Simulation summary

compound	symmetry	theory	result	expt.
RbGeCl$_3$	R3m, no. 160	evGW0	calculated band gap 2.92 eV	RbGeCl3 (P21/m): optical gap 3.9 eV (powder, UV-visible absorption edge)
Al$_2$Ag$_3$Ba	P6/mmm, no. 191	r²SCAN	formation energy per atom -0.18 eV/atom	-
Sc$_4$B$_5$C$_3$	Pmm2, no. 25	PBE	volume 9.2 A^3/atom	-
VCuO$_2$	C2/m, no. 12	r²SCAN	magnetization M 0.00 Bohr magnetons per atom	-